Calculated properties

a learned potential, at 300 K with vibrations, on a structure that the potential relaxed and DFT didn't run on Y3Au3Sb4 [I-43d] finished: finite-temperature volume V at 300 K (MLIP, vibrations included) = 23.71 A^3/atom; vs expt.: volume = 23.66 Å³/atom (diffraction)
r2SCAN+rVV10 run on Tl2NiSiSe4 [I4/mcm] finished: conduction-band density of states effective mass = 1.308 m_e, effective electron mass mn* in the direction of lowest mass = 0.202 m_e, maximum directional electron effective mass = 0.782 m_e, vertical energy gap from the conduction band edge to the next band up = 0.43 eV, m*_DOS,h = 0.704 m_e, minimum eigenvalue of the hole effective-mass tensor = 0.461 m_e
r2SCAN run on LiBiS2 [I4_1/amd] finished: total magnetic moment per atom = 0.00 Bohr magnetons per atom
r2SCAN with spin-orbit coupling run on PbHfO3 (lead hafnate) [P4mm] finished: single-axis share of the spin texture at the conduction band minimum in r²SCAN = 50 %, r2SCAN spin splitting at the conduction band minimum = 36 meV, r2SCAN share of the spin texture along one axis near the VBM = 85 %, VB-edge spin splitting Δv from r2SCAN = 7 meV, r2SCAN Rashba coefficient αR at the CBM = 0.57 eV Å
r2SCAN, harmonic run on Y3Cu3Sb4 [I-43d], element: Sb finished: min. optical phonon freq. at Γ (DFT-r2SCAN, neg. if imag.) = 77 cm⁻¹, r2SCAN wavenumber of the highest optical mode at Γ excluding the non-analytical term = 204 cm⁻¹, r2SCAN frequency of the softest cell-doubling mode (imaginary shown as negative) = 58 cm⁻¹, r2SCAN imaginary soft-mode frequency (most negative value, 0 if none) = 0 cm⁻¹, ω_max (r2SCAN) = 207 cm⁻¹, mean vibrational frequency from the r²SCAN functional = 133 cm⁻¹
PBEsol with the coupling to phonons run on RhPt4SnP [P4/mmm] finished: electronic specific heat coefficient γ = 2.68 mJ/(mol K²)
Boltzmann equation in PBEsol run on BaBe2N2 [I4/mcm], temperature: 300 finished: average lattice thermal conductivity at 300 K from the Boltzmann transport equation (PBEsol) = 11.67 W m⁻¹ K⁻¹
HSE06 run on Lu2ReO4F5 [C2/c] finished: calculated Eg = 5.56 eV
a learned potential, on a structure that the potential relaxed and DFT didn't run on Cs3HfTe3I [P6_3] finished: MLIP-relaxed volume (no DFT relaxation) = 43.70 A^3/atom, MLIP formation energy (MLIP-relaxed structure, no DFT relaxation) = -1.339 eV atom⁻¹, MLP-predicted formation energy with respect to competing phases for a structure relaxed by the MLP only, without DFT = 12 meV atom⁻¹
r2SCAN run on Li2Th3Si3H [P-62m] finished: calculated Eg = 0.00 eV
r2SCAN+rVV10 run on Cu2ThTe3 [Cmcm] finished: mass density = 8.17 g cm⁻³, cohesive energy Ec = 4.32 eV atom⁻¹
r2SCAN run on Tl2CdTe2 [Cmc2_1] finished: high-frequency relative permittivity = 10.67
r2SCAN+rVV10 run on AgMgScCl6 [P312] finished: calculated Eg = 3.02 eV
r2SCAN run on KNbMoO6 [Pmn2_1] finished: mass density = 4.18 g cm⁻³, cohesive energy Ec = 5.78 eV atom⁻¹
r2SCAN run on BaAu [Fm-3m] finished: total magnetic moment per atom = 0.00 Bohr magnetons per atom
r2SCAN+rVV10 run on Cd(NO3)Cl [Pna2_1] finished: mass density = 3.66 g cm⁻³, energy relative to competing phases = 34 meV atom⁻¹, cohesive energy Ec = 3.46 eV atom⁻¹
HSE06 run on PbB2O4 [R-3] finished: calculated smallest valence-to-conduction band separation at the same k-point = 5.19 eV, calculated Eg (with SOC) = 4.33 eV
r2SCAN run on Ti2CoOs [Fm-3m] finished: total magnetic moment per atom = 0.24 Bohr magnetons per atom
r2SCAN run on KLaSe2 [R-3m] finished: clamped-ion permittivity ε∞ computed with the r2SCAN functional = 4.85
r2SCAN run on FePdBe2 [I4/mmm] finished: calculated Eg = 0.00 eV
r2SCAN run on ThRhSb [R3m] finished: V/N = 24.5 A^3/atom
r2SCAN+rVV10 run on SnBrF [Pnma] finished: formation energy = -1.62 eV atom⁻¹
r2SCAN+rVV10 run on BaSrNCl [P2_1/m] finished: mass density = 4.58 g cm⁻³, energy relative to competing phases = 10 meV atom⁻¹, cohesive energy Ec = 4.27 eV atom⁻¹
rev-vdW-DF2 run on KCu2As2 [I4/mmm] finished: mass density = 5.54 g cm⁻³, electronic DOS g(EF) = 0.30 per eV per atom